r2SCAN predicts that monoclinic Ag1 Rb1 S3 Zr1 [#11] has a volume of 25 Å³/atom.
r2SCAN gives tetragonal Co4 Mg1 Sc5 [#123] a net magnetic moment of 0.1 μB/atom.
r2SCAN predicts that a neutral missing sulfur atom in 4H-SnS2 [#186] (at the S-rich extreme) has a formation energy of 2.0 eV.
r2SCAN+rVV10 predicts that the (100) cubic Cu1 Se1 Te1 surface [#198] has a work function of 5.0 eV.
r2SCAN predicts that a neutral missing oxygen atom in monoclinic Gd2SiO5 has a change of the net moment by a vacancy of 0.00 μB.
a fit to the RPA's screening (on r2SCAN's bands) predicts that orthorhombic Ag1 Al1 Se1 Te1 [#24] has an inverse range of the screening of 1.19 Å⁻¹.
optB86b-vdW predicts that beta-As2Te3 has a formation energy of 0.0 eV/atom. Experimentally, As2Te3 (C2/m) has a formation enthalpy of -9 kcal/mol, or -0.0781 eV/atom (298 K).
HSE06+D3 predicts that tetragonal Ge1 Li2 Pb1 S4 [#121] has a formation energy of -1.0 eV/atom.
derived from a search for surface states (r2SCAN) predicts that Y6WO12 [R-3] has a share of the crystal's semilocal gap that the face keeps of 93 %.
r2SCAN+rVV10 predicts that monoclinic ordered HfSe1.5S1.5 [#6] has a net magnetic moment of 0.0 μB/atom.
r2SCAN+rVV10 gives Zr2MoPd [Fm-3m] a bulk modulus of 164 GPa.
r2SCAN predicts that rhombohedral Al4 Fe3 Mn2 [#148] (spin-paired calculation) has a formation energy of 0.1 eV/atom.
r2SCAN+rVV10 gives monoclinic Bi3 Br4 La1 O4 [#12] a density of 7.53 g/cm³, an energy above competing phases of -2 meV/atom and a cohesive energy of 4.24 eV/atom.
r2SCAN+rVV10 gives orthorhombic K2 Nb3 Se6 [#38] a bulk modulus of 53 GPa.
r2SCAN+U+rVV10 gives triclinic Cu8 Mo1 O32 V7 [#1] (remark: the magnetic order is undecided) a largest atomic moment of 0.68 μB, a magnetisation of 0.02 T and a lead of parallel spins over the best other order of 0.0 meV per magnetic atom.
HSE06 gives monoclinic Ga2 O7 Sn2 [#15] a volume of 14 Å³/atom.
r2SCAN predicts that ScTi2N2 [Immm] has a calculated band gap of 0.0 eV.
HSE06 gives orthorhombic Cu8SiSe6 a volume of 18 Å³/atom. In the lab, it shows a volume of 17.93 Å³/atom (diffraction).
r2SCAN gives the (211) cubic pyrochlore Y2Ge2O7 surface an ionization energy of 6.0 eV.
r2SCAN gives Ca2TiIrO6 [P21/c] a largest atomic moment of 0.34 μB, a magnetisation of 0.00 T and a lead of parallel spins over the best other order of -10 meV per magnetic atom.
r2SCAN predicts that the (11-20) surface of Zr5CuPb3 [P63/mcm] has a surface energy of 1.5 J/m2.
r2SCAN+rVV10 gives the (111) tetragonal Al2 Mg6 Sr1 surface [#123] a work function of 3.7 eV.
the study of a defect (r2SCAN, against HSE06's band edges) gives Ni on Cu's site in Cu2GeTeS2 [Imm2] a defect's formation energy in mid-gap, under the growth that favours it of 0.65 eV.
r2SCAN gives the (311) surface of Y2Ir6B [Fm-3m] a surface energy of 2.5 J/m2.